DFT results

Crystal  Symmetry  System  Method  Remark  Result  experimental value
Al₆AsP₅  Cm  uniaxial strain ε = -1% along [001]  LAK  -  calculated E_g (direct) 2.478 eV  -
Cd₄PbS₅  R3m  -  GW (G0W0@r2SCAN)  -  calculated E_g (direct) 2.261 eV  -
LaSnO₂Br  I4mm  -  r²SCAN  -  incompressibility 30 GPa  -
Hf2Ir2Co2InGa  P-4m2  -  PET-OMat-S (machine-learned potential)  -  average volume per atom 15.7 Å^3/atom  -
Zr8Cu2FeNi  P422  -  HSE  -  calculated band gap E_g 0.00 eV  -
C24H12  P21/c  -  PET-OMAD-S+D3(BJ) (machine-learned potential)  -  average volume per atom 9.1 Å^3/atom  volume = 9.92 Å³/atom (diffraction)
LaY2O4I  P4/mmm  -  MS2  -  E_form -3.34 eV atom⁻¹  -
Ca₂Ni₆Cu₃Ag  Imm2  uniaxial strain ε = -0.75% along [001]  GGA-PBEsol  -  average volume per atom 14.1 Å^3/atom  -
Mg2SO4  P2/c  -  MACE-MPA-0+D3(BJ) (machine-learned potential)  -  average volume per atom 14.6 Å^3/atom  -
SrMg₂SnGe  I4mm  -  optB88-vdW  doubtful: the average over energy may be far from the value at the Fermi level itself, and can even change the other way  DOS within ~0.4 eV of E_F 0.332 states/eV per atom  -
V₂Ti₃Hf₂N₇  R3m  -  PET-OMat-S (machine-learned potential)  without LO-TO splitting  highest optical phonon frequency at Γ 569 1/cm  -
Tl2Cu2SnSe4  C2/m  -  SevenNet-0 (machine-learned potential)  -  average volume per atom 24.8 Å^3/atom  -